{"compound": "BiCl2O4PbSbSn", "space_group": "No. 38", "system": "1 + 1 superlattice", "method": "MACE-MPA-0 (machine-learned potential)", "G_VRH [GPa]": 15.33, "Hill-averaged Young's modulus [GPa]": 40.26, "Γ-point frequency of the computational cell's topmost phonon branch [cm-1]": 525.6, "ν_H": 0.313, "longitudinal wave velocity of the polycrystalline aggregate [km/s]": 2.921, "transverse elastic wave velocity in the polycrystal [km/s]": 1.524}
{"compound": "ordered Cs0.5K0.5BaSb", "space_group": "No. 187", "system": "2 + 2 superlattice", "method": "HSE06", "G_VRH [GPa]": 14.28, "Hill-averaged Young's modulus [GPa]": 35.33, "ν_H": 0.237, "longitudinal wave velocity of the polycrystalline aggregate [km/s]": 2.977, "transverse elastic wave velocity in the polycrystal [km/s]": 1.747, "Debye temperature from elastic constants [K]": 167.5}
{"compound": "BaGaPtSn2", "space_group": "No. 107", "method": "MACE-MPA-0 (machine-learned potential)", "G_VRH [GPa]": 27.86, "Hill-averaged Young's modulus [GPa]": 71.81, "C11 [GPa]": 92.07, "C12 [GPa]": 31.12, "C13 [GPa]": 42.28, "C33 [GPa]": 95.59}
{"compound": "tetragonal rutile tin dioxide", "method": "HSE06", "G_VRH [GPa]": 100.4, "Hill-averaged Young's modulus [GPa]": 259.8, "C11 [GPa]": 257.4, "C12 [GPa]": 173.3, "C13 [GPa]": 154.3, "C33 [GPa]": 450.8, "expt.": "shear modulus 98 GPa (polycrystal, 293 K), Young's modulus 263 GPa (298 K), C11 261.7 GPa (single crystal), C12 177.2 GPa (single crystal), C13 155.5 GPa (cassiterite (rutile structure), 298 K), C33 449.6 GPa (single crystal)"}
{"compound": "BrSbSr2", "space_group": "No. 166", "method": "PET-OMat-S (machine-learned potential)", "G_VRH [GPa]": 11.13, "Hill-averaged Young's modulus [GPa]": 28.31, "C11 [GPa]": 45.25, "C12 [GPa]": 17.25, "C13 [GPa]": 12.00, "C33 [GPa]": 24.14}
{"compound": "AgCe2CuO2S2", "space_group": "No. 11", "system": "2 + 2 superlattice", "method": "MACE-MPA-0 (machine-learned potential)", "G_VRH [GPa]": 37.30, "Hill-averaged Young's modulus [GPa]": 97.47, "ν_H": 0.306, "longitudinal wave velocity of the polycrystalline aggregate [km/s]": 4.503, "transverse elastic wave velocity in the polycrystal [km/s]": 2.378, "Debye temperature from elastic constants [K]": 306.4}
{"compound": "ordered GaTe0.5S0.5", "space_group": "No. 186", "method": "PET-OMat-S+D3(BJ) (machine-learned potential)", "G_VRH [GPa]": 16.42, "Hill-averaged Young's modulus [GPa]": 41.60, "C11 [GPa]": 80.67, "C12 [GPa]": 21.51, "C13 [GPa]": 10.33, "C33 [GPa]": 40.26}
{"compound": "Ca2MoSeO8", "space_group": "P2/c", "system": "2 + 2 superlattice", "method": "PET-OMat-S+D3(BJ) (machine-learned potential)", "G_VRH [GPa]": 40.05, "Hill-averaged Young's modulus [GPa]": 103.4, "ν_H": 0.291, "longitudinal wave velocity of the polycrystalline aggregate [km/s]": 5.726, "transverse elastic wave velocity in the polycrystal [km/s]": 3.110, "Debye temperature from elastic constants [K]": 441.6}
{"compound": "ordered GaAs0.25P0.25Sb0.5", "space_group": "No. 166", "system": "2 + 2 superlattice", "method": "MACE-MPA-0 (machine-learned potential)", "G_VRH [GPa]": 24.53, "Hill-averaged Young's modulus [GPa]": 63.89, "C11 [GPa]": 90.62, "C12 [GPa]": 38.08, "C13 [GPa]": 41.37, "C33 [GPa]": 66.64}
{"compound": "Mg2TiGeO6", "space_group": "C2/m", "system": "1 + 1 superlattice", "method": "SevenNet-0 (machine-learned potential)", "G_VRH [GPa]": 53.54, "Hill-averaged Young's modulus [GPa]": 143.7, "Γ-point frequency of the computational cell's topmost phonon branch [cm-1]": 682.4, "ν_H": 0.342, "longitudinal wave velocity of the polycrystalline aggregate [km/s]": 7.005, "transverse elastic wave velocity in the polycrystal [km/s]": 3.431}
{"compound": "Au2Ta3W3", "space_group": "No. 148", "system": "2 + 2 superlattice", "method": "EAM (force field)", "G_VRH [GPa]": 84.91, "Hill-averaged Young's modulus [GPa]": 228.4, "ν_H": 0.345, "longitudinal wave velocity of the polycrystalline aggregate [km/s]": 4.556, "transverse elastic wave velocity in the polycrystal [km/s]": 2.216, "Debye temperature from elastic constants [K]": 283.6}
{"compound": "Nb2Co4AlGa", "space_group": "P4/mmm", "system": "1 + 1 superlattice", "method": "MACE-MPA-0 (machine-learned potential)", "G_VRH [GPa]": 62.36, "Hill-averaged Young's modulus [GPa]": 170.3, "ν_H": 0.365, "longitudinal wave velocity of the polycrystalline aggregate [km/s]": 5.969, "transverse elastic wave velocity in the polycrystal [km/s]": 2.749, "Debye temperature from elastic constants [K]": 391.8}
{"compound": "MnV2Zr", "space_group": "No. 123", "method": "MACE-MPA-0 (machine-learned potential)", "G_VRH [GPa]": 43.29, "Hill-averaged Young's modulus [GPa]": 119.3, "C11 [GPa]": 260.5, "C12 [GPa]": 103.5, "C13 [GPa]": 125.5, "C33 [GPa]": 242.8}
{"compound": "Co3Ge2RuSi2Y2", "space_group": "No. 25", "system": "1 + 1 superlattice", "method": "PET-OMat-S (machine-learned potential)", "G_VRH [GPa]": 72.37, "Hill-averaged Young's modulus [GPa]": 183.9, "Γ-point frequency of the computational cell's topmost phonon branch [cm-1]": 434.7, "ν_H": 0.271, "longitudinal wave velocity of the polycrystalline aggregate [km/s]": 5.780, "transverse elastic wave velocity in the polycrystal [km/s]": 3.241}
{"compound": "ordered Ba0.5Sr0.5O", "space_group": "No. 164", "system": "2 + 2 superlattice", "method": "PBEsol", "G_VRH [GPa]": 37.76, "Hill-averaged Young's modulus [GPa]": 98.27, "ν_H": 0.301, "longitudinal wave velocity of the polycrystalline aggregate [km/s]": 4.756, "transverse elastic wave velocity in the polycrystal [km/s]": 2.536, "Debye temperature from elastic constants [K]": 320.8}
{"compound": "Fe3NiPd4", "space_group": "No. 139", "method": "EAM (force field)", "G_VRH [GPa]": 51.95, "Hill-averaged Young's modulus [GPa]": 141.6, "C11 [GPa]": 217.8, "C12 [GPa]": 146.9, "C13 [GPa]": 156.7, "C33 [GPa]": 193.5}
{"compound": "AuNi3", "space_group": "No. 12", "method": "MACE-MPA-0 (machine-learned potential)", "G_VRH [GPa]": 65.42, "Hill-averaged Young's modulus [GPa]": 173.5, "Γ-point frequency of the computational cell's topmost phonon branch [cm-1]": 237.8, "ν_H": 0.326, "longitudinal wave velocity of the polycrystalline aggregate [km/s]": 4.570, "transverse elastic wave velocity in the polycrystal [km/s]": 2.321}
{"compound": "Ga2NiRuSc2", "space_group": "No. 51", "system": "1 + 1 superlattice", "method": "SevenNet-l3i5 (machine-learned potential)", "G_VRH [GPa]": 34.88, "Hill-averaged Young's modulus [GPa]": 95.31, "ν_H": 0.366, "longitudinal wave velocity of the polycrystalline aggregate [km/s]": 5.001, "transverse elastic wave velocity in the polycrystal [km/s]": 2.297, "Debye temperature from elastic constants [K]": 303.9}
{"compound": "Fr2ZnCdAs2", "space_group": "P-6m2", "system": "1 + 1 superlattice", "method": "HSE06", "G_VRH [GPa]": 16.55, "Hill-averaged Young's modulus [GPa]": 41.44, "C11 [GPa]": 69.62, "C12 [GPa]": 27.90, "C13 [GPa]": 6.99, "C33 [GPa]": 42.41}
{"compound": "Co2FeNi2", "space_group": "No. 85", "system": "2 + 2 superlattice", "method": "MACE-MPA-0 (machine-learned potential)", "G_VRH [GPa]": 85.46, "Hill-averaged Young's modulus [GPa]": 222.4, "ν_H": 0.301, "longitudinal wave velocity of the polycrystalline aggregate [km/s]": 5.891, "transverse elastic wave velocity in the polycrystal [km/s]": 3.143, "Debye temperature from elastic constants [K]": 467.6}
{"compound": "AuZn3", "space_group": "No. 139", "method": "PET-OMat-S (machine-learned potential)", "G_VRH [GPa]": 18.32, "Hill-averaged Young's modulus [GPa]": 51.56, "C11 [GPa]": 114.1, "C12 [GPa]": 84.27, "C13 [GPa]": 80.20, "C33 [GPa]": 119.3}
{"compound": "ordered AgIn0.5Ga0.5O2", "space_group": "No. 13", "system": "2 + 2 superlattice", "method": "SevenNet-l3i5 (machine-learned potential)", "G_VRH [GPa]": 33.73, "Hill-averaged Young's modulus [GPa]": 92.41, "ν_H": 0.370, "longitudinal wave velocity of the polycrystalline aggregate [km/s]": 4.859, "transverse elastic wave velocity in the polycrystal [km/s]": 2.210, "Debye temperature from elastic constants [K]": 308.1}
{"compound": "MnNb5", "space_group": "No. 65", "method": "SevenNet-l3i5 (machine-learned potential)", "G_VRH [GPa]": 21.41, "Hill-averaged Young's modulus [GPa]": 61.72, "ν_H": 0.442, "longitudinal wave velocity of the polycrystalline aggregate [km/s]": 4.956, "transverse elastic wave velocity in the polycrystal [km/s]": 1.600, "Debye temperature from elastic constants [K]": 210.1}
{"compound": "La6LuO2Y", "space_group": "No. 51", "system": "2 + 2 superlattice", "method": "SevenNet-l3i5 (machine-learned potential)", "G_VRH [GPa]": 16.17, "Hill-averaged Young's modulus [GPa]": 44.07, "ν_H": 0.363, "longitudinal wave velocity of the polycrystalline aggregate [km/s]": 3.338, "transverse elastic wave velocity in the polycrystal [km/s]": 1.547, "Debye temperature from elastic constants [K]": 171.3}
{"compound": "MnO2S2Sr2Zn", "space_group": "No. 156", "method": "PET-OMat-S (machine-learned potential)", "G_VRH [GPa]": 27.47, "Hill-averaged Young's modulus [GPa]": 71.49, "C11 [GPa]": 99.85, "C12 [GPa]": 44.45, "C13 [GPa]": 42.84, "C33 [GPa]": 82.62}
{"compound": "Co2CuGa2Ti", "space_group": "No. 38", "method": "PET-OMat-S (machine-learned potential)", "G_VRH [GPa]": 35.38, "Hill-averaged Young's modulus [GPa]": 97.68, "Γ-point frequency of the computational cell's topmost phonon branch [cm-1]": 261.5, "ν_H": 0.380, "longitudinal wave velocity of the polycrystalline aggregate [km/s]": 4.819, "transverse elastic wave velocity in the polycrystal [km/s]": 2.117}
{"compound": "Au4InLa", "space_group": "No. 216", "method": "PBEsol", "G_VRH [GPa]": 24.42, "Hill-averaged Young's modulus [GPa]": 68.48, "C11 [GPa]": 131.9, "C12 [GPa]": 109.5, "C44 [GPa]": 40.80, "Γ-point frequency of the computational cell's topmost phonon branch [cm-1]": 197.3}
{"compound": "ordered Mo0.5W0.5Al5", "space_group": "No. 149", "system": "1 + 1 superlattice", "method": "PET-OMat-S (machine-learned potential)", "G_VRH [GPa]": 100.8, "Hill-averaged Young's modulus [GPa]": 244.8, "Γ-point frequency of the computational cell's topmost phonon branch [cm-1]": 392.1, "ν_H": 0.214, "longitudinal wave velocity of the polycrystalline aggregate [km/s]": 7.488, "transverse elastic wave velocity in the polycrystal [km/s]": 4.517}
{"compound": "Au3Cu3Pt2", "space_group": "No. 10", "system": "1 + 1 superlattice", "method": "EAM (force field)", "G_VRH [GPa]": 45.23, "Hill-averaged Young's modulus [GPa]": 124.3, "ν_H": 0.374, "longitudinal wave velocity of the polycrystalline aggregate [km/s]": 3.643, "transverse elastic wave velocity in the polycrystal [km/s]": 1.636, "Debye temperature from elastic constants [K]": 225.9}
{"compound": "BiSeCl (bismuth selenochloride)", "space_group": "No. 186", "method": "rev-vdW-DF2", "G_VRH [GPa]": 12.87, "Hill-averaged Young's modulus [GPa]": 32.69, "C11 [GPa]": 56.28, "C12 [GPa]": 21.02, "C13 [GPa]": 13.63, "C33 [GPa]": 24.69}
{"compound": "AuPdTa5V", "space_group": "No. 6", "system": "2 + 2 superlattice", "method": "PET-OMat-S (machine-learned potential)", "G_VRH [GPa]": 63.62, "Hill-averaged Young's modulus [GPa]": 171.3, "ν_H": 0.346, "longitudinal wave velocity of the polycrystalline aggregate [km/s]": 4.213, "transverse elastic wave velocity in the polycrystal [km/s]": 2.044, "Debye temperature from elastic constants [K]": 265.1}
{"compound": "Fe2GePdPtSi", "space_group": "No. 99", "system": "1 + 1 superlattice", "method": "PET-OMat-S (machine-learned potential)", "G_VRH [GPa]": 34.62, "Hill-averaged Young's modulus [GPa]": 97.17, "C11 [GPa]": 203.2, "C12 [GPa]": 165.6, "C13 [GPa]": 127.8, "C33 [GPa]": 258.2}